{"formula": "TiPt6Sn", "sg": "#123", "xc": "PET-OMat-S (machine-learned potential)", "remark": "without LO-TO splitting", "highest Γ-point phonon frequency [cm^-1]": 226}
{"formula": "VCrFe4Pt18", "sg": "#139", "case": "(001) plane strained biaxially by -0.8%", "xc": "PET-OMat-S (machine-learned potential)", "remark": "not the ground state", "strain-induced change in total energy [meV per atom]": 1.423, "mean in-plane stress σ∥ (positive = tensile) [GPa]": -1.950}
{"formula": "Nb4CoNi3Si4", "sg": "#6", "xc": "PBEsol", "volume [Å³ per atom]": 13.2}
{"formula": "HfSn4S8Se2", "sg": "#12", "xc": "PET-OMat-S+D3(BJ) (machine-learned potential)", "Voigt–Reuss–Hill shear modulus [GPa]": 19.32, "VRH Young's modulus [GPa]": 48.53, "VRH Poisson's ratio": 0.256}
{"formula": "W2MoSe6", "sg": "#187", "case": "under 2 GPa pressure", "xc": "rev-vdW-DF2", "CBM effective mass [m_e]": 0.51}
{"formula": "CdGa7", "sg": "#225", "xc": "r2SCAN", "density of states within about 0.2 eV of the Fermi energy [states/eV per atom]": 0.271}
{"formula": "Zn4HgS2Te3", "sg": "Cm", "xc": "WC", "remark": "doubtful: it includes the strain energy of another functional's geometry", "E_f [eV atom⁻¹]": -0.39}
{"formula": "Zr2CoAs2", "sg": "#194", "xc": "HSE06", "calculated energy band gap [eV]": 0.00}
{"formula": "BaIn2O4", "sg": "R-3m", "xc": "HSE06+D3", "calculated minimum direct band gap [eV]": 2.712, "experiment": "BaIn2O4 (monoclinic, P21/c): band gap 2.8 eV (powder, diffuse reflectance)"}
{"formula": "SnHg3S4", "sg": "P-43m", "xc": "MACE-MPA-0 (machine-learned potential)", "frequency of the lowest Γ-point optical mode (negative values denote imaginary frequencies) [cm^-1]": 15.57}
{"formula": "Rb2CuVCl6", "sg": "#164", "xc": "PBEsol", "magnetic moment [μB/atom]": 0.20}
{"formula": "InGa6P4Sb3", "sg": "Cm", "xc": "r2SCAN", "E_f [eV atom⁻¹]": -0.31}